DFT results

Calculations on Ba2ZnBi2 (Ibam) with WC (remark: doubtful: the gap is so narrow that the bands may be crossed or inverted) yield a calculated bandgap energy of 0.08 eV.
With SCAN, we obtain for LiNbO3-type MnTiO3 a net magnetic moment μ of 0.00 Bohr magnetons per atom.
Calculations on RbGeBr2I (P4/mmm) (under 4 GPa pressure) with DFT-PBE yield a (V − V_0)/V_0 of -13.13 %.
With MACE-MPA-0 (machine-learned potential), we obtain for MgCdZnO3 (Cm) (biaxial ε_∥ = +0.5%, (001) plane) a volume of 13.8 Å^3/atom.
Calculations on 1T-HfS2 ((0001) biaxial strain, ε_∥ = +3%, ε_⊥ = 0) with MACE-MPA-0+D3(BJ) (machine-learned potential) (remark: without LO-TO splitting) yield a top zone-centre optical mode of 313 cm⁻¹. When unstrained HfS2 (1T, P-3m1) is measured, the highest zone-centre phonon is 337.4 cm⁻¹ (single crystal, 300 K, Raman scattering).
With DFT (LDA), we obtain for α-MoTe2 (uniaxial strain ε = +1.2% along [1-100]) a calculated minimum direct band gap of 1.056 eV. Experiment gives unstrained MoTe2 (P63/mmc) a smallest direct gap of 1.03 eV (room-temperature photoluminescence).
Calculations on ordered Sn0.5Ge0.5Se2 (P2/m) (biaxial ε_∥ = +1.5%, (100) plane) with DFT (LDA) yield an average in-plane stress (σ_xx + σ_yy)/2 (tensile > 0) of 1.265 GPa.
With DFT (LDA), we obtain for Cr2CN (R-3m) (spins alternating (11-20) planes) a net magnetic moment μ of 0.00 Bohr magnetons per atom.
Calculations on RuPd2Ni3Si3 (Amm2) with SevenNet-l3i5 (machine-learned potential) yield a formation energy of -0.63 eV per atom.
With DFT (LDA), we obtain for TiSi3C4 (P3m1) (uniaxial strain ε = -4.5% along [11-20]) an effective mass of electrons of 0.47 m0.
With WC, we obtain for TlSe-type TlInS2 (I4/mcm) an effective mass of electrons of 0.37 m0.
With PET-OMAD-S (machine-learned potential), we obtain for Pb3MgSnS5 (I4mm) a lowest optical phonon frequency at Γ (imaginary shown as negative) of -91.68 cm⁻¹.
Calculations on CoZnTe2 (P-4m2) (biaxial ε_∥ = +3%, (001) plane) with PBEsol+U yield a net magnetic moment μ of 0.00 Bohr magnetons per atom.
With PBE+U, we obtain for Gd2NiAsP (P63/mmc) a lattice parameter a of 4.081 Å and a lattice parameter c of 14.41 Å.
With DFT (LDA), we obtain for MgPbBi2 (P4/mmm) (biaxial ε_∥ = -1.2%, (001) plane) (remark: doubtful) an elastic strain energy of 1.342 meV atom⁻¹.
With MACE-MPA-0 (machine-learned potential), we obtain for zinc-blende ZnSe (F-43m) a G_Hill of 26.41 GPa, an E_Hill of 68.73 GPa, an elastic modulus C11 of 78.50 GPa, an elastic modulus C12 of 47.24 GPa and an elastic modulus C44 of 37.53 GPa. In the lab, ZnSe (F-43m) shows a shear modulus of 28.5 GPa (polycrystal), a Young's modulus of 71 GPa (Kodak Irtran 4), a C11 of 82.6 GPa (298 K), a C12 of 48.8 GPa (cubic ZnS structure) and a C44 of 39.2 GPa (zinc blende).